Calculated properties

According to DFT (PBE), CsCrCl3 (cesium chromium trichloride) (space group No. 221) has a maximum local magnetic moment of 3.53 Bohr magnetons, a volume magnetization μ0M of 0.36 T, a magnitude of the spin polarisation P at the Fermi energy of 100 % and an E(lowest non-FM order) − E(FM) of 82 meV per magnetic atom. Measurements on CsCrCl3 (phase not stated) find an ordered moment of 3.2 μB (for Cr, neutron diffraction). According to r2SCAN meta-GGA, titanium iron cobalt silicide (TiFeCoSi) (space group No. 216) has a maximum local magnetic moment of 1.18 Bohr magnetons, a volume magnetization μ0M of 0.00 T, a magnitude of the spin polarisation P at the Fermi energy of 0.0 % and an E(lowest non-FM order) − E(FM) of -32 meV per magnetic atom. As measured, it has a saturation moment per atom of 0.3108 μB (magnetometry). At the r2SCAN+U level, Ni2O3 (nickel(III) oxide) (space group No. 167) shows a maximum local magnetic moment of 1.17 Bohr magnetons, a volume magnetization μ0M of 0.51 T and a magnitude of the spin polarisation P at the Fermi energy of 100 %. At the r2SCAN+U level, iron chromium oxide (FeCr2O8) (space group No. 12) shows a maximum local magnetic moment of 3.44 Bohr magnetons, a volume magnetization μ0M of 0.00 T and an E(lowest non-FM order) − E(FM) of -10 meV per magnetic atom. According to DFT (PBE), Gd6O7Se2 (space group No. 164) has a maximum local magnetic moment of 6.79 Bohr magnetons, a volume magnetization μ0M of 0.00 T and an E(lowest non-FM order) − E(FM) of -8 meV per magnetic atom. At the r2SCAN meta-GGA level, lanthanum ruthenium iridium oxide (LaRuIrO6) (space group No. 149) shows a maximum local magnetic moment of 1.30 Bohr magnetons and a volume magnetization μ0M of 0.00 T. According to r2SCAN+U, ZrMoI2Cl5 (space group P2/c) has a maximum local magnetic moment of 2.14 Bohr magnetons, a volume magnetization μ0M of 0.00 T and an E(lowest non-FM order) − E(FM) of -126 meV per magnetic atom. At the DFT (PBE) level, lithium cobalt oxide (Li4CoO4) (space group No. 63) shows a maximum local magnetic moment of 2.83 Bohr magnetons, a volume magnetization μ0M of 0.00 T and an E(lowest non-FM order) − E(FM) of -69 meV per magnetic atom. At the r2SCAN+U level, KMn4NCl6 (space group No. 113) shows a maximum local magnetic moment of 3.91 Bohr magnetons, a volume magnetization μ0M of 0.00 T and an E(lowest non-FM order) − E(FM) of -126 meV per magnetic atom. According to r2SCAN meta-GGA, RbLaOs2O7 (space group P4/mmm) has a maximum local magnetic moment of 0.97 Bohr magnetons, a volume magnetization μ0M of 0.00 T and an E(lowest non-FM order) − E(FM) of -77 meV per magnetic atom. According to r2SCAN meta-GGA, Y2Cu2O5 (space group Pna21) has a maximum local magnetic moment of 0.64 Bohr magnetons, a volume magnetization μ0M of 0.00 T and an E(lowest non-FM order) − E(FM) of -1 meV per magnetic atom. At the r2SCAN+U level, lithium cobalt oxide (Li4Co5O9) (space group No. 12) shows a maximum local magnetic moment of 2.35 Bohr magnetons and a magnitude of the spin polarisation P at the Fermi energy of 100 %. At the r2SCAN meta-GGA level, the Mn-Pd-Al compound MnPdAl (space group No. 194) shows a maximum local magnetic moment of 3.95 Bohr magnetons, a volume magnetization μ0M of 1.06 T, a magnitude of the spin polarisation P at the Fermi energy of 1 % and an E(lowest non-FM order) − E(FM) of 29 meV per magnetic atom. According to DFT (PBE), potassium iron hydride (KFeH3) (space group No. 194) has a maximum local magnetic moment of 1.57 Bohr magnetons, a volume magnetization μ0M of 0.32 T, a magnitude of the spin polarisation P at the Fermi energy of 54 % and an E(lowest non-FM order) − E(FM) of 2 meV per magnetic atom. According to r2SCAN meta-GGA, trirutile-type lithium hexafluoromolybdate(IV) (space group No. 136) has a maximum local magnetic moment of 1.08 Bohr magnetons, a volume magnetization μ0M of 0.23 T and an E(lowest non-FM order) − E(FM) of 0.0 meV per magnetic atom. At the r2SCAN+U level, AlMoO(PO4)2 (space group I4cm) shows a maximum local magnetic moment of 0.43 Bohr magnetons, a volume magnetization μ0M of 0.00 T and an E(lowest non-FM order) − E(FM) of -1 meV per magnetic atom. At the r2SCAN+U level, lead titanium vanadium oxide (Pb2TiVO6) (space group No. 107) shows a maximum local magnetic moment of 0.71 Bohr magnetons, a volume magnetization μ0M of 0.00 T and an E(lowest non-FM order) − E(FM) of -6 meV per magnetic atom. According to r2SCAN meta-GGA, EuH2B2O5 (space group No. 8) (remark: the magnetic order is undecided) has a maximum local magnetic moment of 6.77 Bohr magnetons, a volume magnetization μ0M of 0.82 T and an E(lowest non-FM order) − E(FM) of 0.0 meV per magnetic atom. At the r2SCAN meta-GGA level, Ca2GdO2(BO3) (space group C2/m) shows a maximum local magnetic moment of 6.80 Bohr magnetons, a volume magnetization μ0M of 0.00 T and an E(lowest non-FM order) − E(FM) of -3 meV per magnetic atom. According to r2SCAN+U, manganese vanadium oxide (Mn2V3O8) (space group No. 148) has a maximum local magnetic moment of 3.97 Bohr magnetons. According to r2SCAN meta-GGA, barium palladium fluoride (BaPdF4) (space group No. 36) has a maximum local magnetic moment of 1.31 Bohr magnetons, a volume magnetization μ0M of 0.00 T and an E(lowest non-FM order) − E(FM) of -159 meV per magnetic atom. According to r2SCAN meta-GGA, the Y-Bi compound Y2Bi (space group No. 139) has a maximum local magnetic moment of 0.45 Bohr magnetons, a volume magnetization μ0M of 0.16 T and a magnitude of the spin polarisation P at the Fermi energy of 8 %. At the r2SCAN+U level, MnTaO3F (space group C2/m) shows a maximum local magnetic moment of 4.20 Bohr magnetons, a volume magnetization μ0M of 0.40 T and an E(lowest non-FM order) − E(FM) of -12 meV per magnetic atom. At the r2SCAN meta-GGA level, AgCu(SeO3)2 (space group No. 14) shows a maximum local magnetic moment of 0.71 Bohr magnetons, a volume magnetization μ0M of 0.18 T and an E(lowest non-FM order) − E(FM) of 9 meV per magnetic atom. At the HSE06 hybrid DFT level, vanadium rhenium chloride (VReCl6) (space group No. 162) shows a maximum local magnetic moment of 2.23 Bohr magnetons, a volume magnetization μ0M of 0.00 T and an E(lowest non-FM order) − E(FM) of -123 meV per magnetic atom. At the r2SCAN+U level, copper iron oxide (Cu3Fe5O12) (space group No. 204) (remark: the magnetic order is undecided) shows a maximum local magnetic moment of 3.85 Bohr magnetons, a volume magnetization μ0M of 0.26 T, a magnitude of the spin polarisation P at the Fermi energy of 14 % and an E(lowest non-FM order) − E(FM) of -31 meV per magnetic atom. According to r2SCAN+U, Ni2V2O7 (nickel pyrovanadate) (space group No. 12) has a maximum local magnetic moment of 1.70 Bohr magnetons, a volume magnetization μ0M of 0.00 T and an E(lowest non-FM order) − E(FM) of -1 meV per magnetic atom. At the r2SCAN+U level, cesium iron oxide (CsFeO3) (space group No. 194) shows a maximum local magnetic moment of 2.65 Bohr magnetons, a volume magnetization μ0M of 0.00 T and an E(lowest non-FM order) − E(FM) of -152 meV per magnetic atom. At the r2SCAN meta-GGA level, strontium cobalt titanium oxide (Sr4Co2Ti2O11) (space group No. 139) shows a maximum local magnetic moment of 1.60 Bohr magnetons, a volume magnetization μ0M of 0.10 T and an E(lowest non-FM order) − E(FM) of 149 meV per magnetic atom. At the r2SCAN+U+rVV10 level, Fe3(HPO4)2(OH)5·2H2O (space group No. 8) (remark: the magnetic order is undecided) shows a maximum local magnetic moment of 4.01 Bohr magnetons, a volume magnetization μ0M of 0.22 T and an E(lowest non-FM order) − E(FM) of -73.9 meV per magnetic atom. At the DFT (PBE) level, CeTe (cerium monotelluride) (space group No. 63) shows a maximum local magnetic moment of 1.27 Bohr magnetons, a volume magnetization μ0M of 0.31 T, a magnitude of the spin polarisation P at the Fermi energy of 76 % and an E(lowest non-FM order) − E(FM) of 13 meV per magnetic atom. Experiment gives CeTe (NaCl structure, Fm-3m) an ordered moment of 0.2 μB (for Ce). At the r2SCAN meta-GGA level, manganese nickel phosphide (MnNiP) (space group No. 62) shows a maximum local magnetic moment of 3.44 Bohr magnetons, a volume magnetization μ0M of 0.00 T, a magnitude of the spin polarisation P at the Fermi energy of 0.0 % and an E(lowest non-FM order) − E(FM) of -63 meV per magnetic atom.